## GaAl2P3 (Cc)
QSGW with the vertex results
vertex-corrected QSGW band gap: 2.66 eV
minimum direct band gap from QSGW with vertex corrections: 3.00 eV

## Gd3VO6 (Cmc21)
hybrid DFT (HSE06) results
calculated bandgap: 3.04 eV

## Ca2LaRuO6 (Pc), neutral O vacancy, O-rich
DFT (r2SCAN) results
formation energy E_f: 4.36 eV

## TiSnO4 (P-421m)
r2SCAN+rVV10 results
mass per unit volume: 5.71 g cm⁻³
signed distance to the hull of all other phases (positive above): 40 meV atom⁻¹
cohesive energy of the solid: 5.92 eV per atom

## MnCu8 (I4/mmm)
DFT (r2SCAN) results
shear modulus: 55 GPa
elastic modulus (E): 147 GPa

## tetragonal Cu3SnS4
r2SCAN+rVV10 results
net spin moment: 0.00 μB/atom

## Na3Fe5O9 (C2/c)
r2SCAN+U+rVV10 results
largest atomic magnetic moment: 3.97 μ_B
saturation magnetisation μ_0M_s: 0.00 T
magnetic energy difference ΔE = E_other − EFM (lowest-energy other order): -251 meV per magnetic atom

## KLuTe2 (R-3m)
r2SCAN+rVV10 results
shear modulus: 22 GPa
elastic modulus (E): 54 GPa

## CrRu3 (P63/mmc)
DFT (r2SCAN) results
shear modulus: 147 GPa
elastic modulus (E): 366 GPa

## Ti15PtSi16 (Cm)
DFT (r2SCAN) results
formation energy from the elements: -0.74 eV per atom

## KNbB2O6 (Pmn21)
HSE06+D3 results
calculated Eg^dir: 5.29 eV
bandgap calculated with spin–orbit coupling (SOC): 5.04 eV
mass per unit volume: 3.15 g cm⁻³
signed distance to the hull of all other phases (positive above): 29 meV atom⁻¹

## ordered SiSe0.75S0.25 (Pmn21)
hybrid DFT (HSE06) results
net spin moment: 0.00 μB/atom

## Ti4SnSe8 (P-3m1)
r2SCAN+rVV10 results
mean atomic volume: 24.4 Å3/atom

## TaRh2 (Pnma)
DFT (r2SCAN) results
net spin moment: 0.00 μB/atom

## Sr3Al2As4 (C2/c)
G₀W₀@r2SCAN (with r2SCAN's spin-orbit coupling added) results
calculated min. direct gap (G0W0, incl. SOC): 2.20 eV
calculated offset of the smallest direct gap above the band gap in G0W0 with SOC: 0.00 eV

## Ag2HgGeTe2Se2 (C2)
hybrid DFT (HSE06) results
valence-band Nv*K* at the HSE06 level: 1.2
HSE06 hole effective mass along the lightest direction: 0.21 m_0
maximum effective mass of holes over all directions with the HSE06 hybrid functional: 1.09 m_0
minimum same-k energy spacing between the topmost valence band and the next near the valence band maximum in HSE06: 0.12 eV
assured Nv*K* for holes (HSE06): 1.2
assured valence-band density of states effective mass at the HSE06 level: 0.43 m_0

## Tl2ThSe3 (P21/m)
r2SCAN+rVV10 results
formation energy from the elements: -1.25 eV per atom

## MnCu4Sn (F-43m)
DFT (r2SCAN) results
largest atomic magnetic moment: 4.25 μ_B
saturation magnetisation μ_0M_s: 0.00 T
absolute value of the spin polarization at EF: 0.00 %
magnetic energy difference ΔE = E_other − EFM (lowest-energy other order): -54 meV per magnetic atom
expt.: ordered moment 4.7 μB (for Mn, at 22 K, by neutron diffraction)

## ZrSi2O6 (C2/c), Ni_i defect
the study of a defect (r2SCAN, against HSE06's band edges) results
formation energy of the defect with the Fermi level at mid-gap, under growth conditions that favour it: 1.77 eV
energy to form the interstitial from its elemental reservoir at a mid-gap Fermi level: 1.77 eV

## Ca2YSbO6 (P21/c)
DFT (r2SCAN) results
mass per unit volume: 4.91 g cm⁻³
signed distance to the hull of all other phases (positive above): -31 meV atom⁻¹
cohesive energy of the solid: 5.73 eV per atom

## MgTe (F-43m), Li on Mg's site
r2SCAN+rVV10, against HSE06's band edges results
defect acceptor level above the valence band edge: 0.81 eV
depth of the deepest CTL from the closest band edge: 0.81 eV

## Ag18FeN6Se5O18 (P3)
hybrid DFT (HSE06) results
calculated bandgap: 1.58 eV

## cristobalite-like germanium diselenide (I-42d), C_i defect
the study of a defect (r2SCAN+rVV10, against HSE06's band edges) results
formation energy of the defect with the Fermi level at mid-gap, under growth conditions that favour it: 2.98 eV
energy to form the interstitial from its elemental reservoir at a mid-gap Fermi level: 2.98 eV

## FeSi26C27 (111) (F-43m)
DFT (r2SCAN) results
surface energy γ: 3.21 J/m^2

## MgHg2CdSe4 (I-42m), Ag_i defect
a hydrogen-like model (on r2SCAN+rVV10's band mass) results
remark: a hydrogen-like estimate
donor energy level below the bottom of the conduction band: 0.01 eV
depth of the deepest CTL from the closest band edge: 0.01 eV

## TaMoN (P4/nmm)
r2SCAN+rVV10, from the elastic constants results
polycrystalline longitudinal sound velocity: 6.63 km s⁻¹
transverse elastic wave velocity vt of the polycrystalline material: 3.77 km s⁻¹
θD from the elastic constants Cij: 538 K

## La3P2Se (P-3m1)
DFT (r2SCAN) results
mean atomic volume: 28.1 Å3/atom

## Y3Ni13B2 (P6/mmm)
DFT (r2SCAN) results
remark: the magnetic order is undecided
largest atomic magnetic moment: 0.49 μ_B
saturation magnetisation μ_0M_s: 0.00 T
absolute value of the spin polarization at EF: 0.00 %
magnetic energy difference ΔE = E_other − EFM (lowest-energy other order): -2 meV per magnetic atom
expt.: Y3Ni13B2 (phase not stated): saturation moment per atom 0.0139 μB (5 K, in 5 T, weak ferromagnetism)

## Dy4S3Br (P63/mmc)
DFT (r2SCAN) results
formation energy from the elements: -1.98 eV per atom

## Ag4CdSi2S7 (Cc)
hybrid DFT (HSE06) results
calculated Eg^dir: 2.66 eV
bandgap calculated with spin–orbit coupling (SOC): 2.36 eV
mass per unit volume: 4.42 g cm⁻³
signed distance to the hull of all other phases (positive above): 4 meV atom⁻¹

## Ce3Cu4Ge4 (Immm)
DFT (r2SCAN) results
formation energy from the elements: -0.61 eV per atom

## Zr3SnO8 (P-1), neutral V_O defect
DFT (r2SCAN) results
total magnetic moment change ΔM upon vacancy formation: 0.00 μ_B